1. GeReSe4 in P3m1, external pressure of 1.5 GPa: rev-vdW-DF2 DOS near E_F (about ±0.2 eV) 0.630 states/eV per atom, spin polarization ratio near the Fermi energy 53.71 %, maximum site-projected spin moment 0.660 Bohr magnetons
2. GaAlN2 in P3m1, +0.5% biaxial strain in the (0001) plane: PET-OMat-S (machine-learned potential) volume 11.3 Å³/atom
3. 2H-copper scandium oxide in P6_3/mmc: DFT (LDA) volume 12.2 Å³/atom; vs expt.: volume = 12.79 Å³/atom (300 K, diffraction)
4. HfSi7C8 in P3m1, lattice parameters set to GeSi7C8 values: DFT (LDA) frequency of the lowest Γ-point optical mode (negative values denote imaginary frequencies) -52.69 1/cm, mean electronic dielectric constant ε_∞ 8.673, direction-averaged n(0) 2.945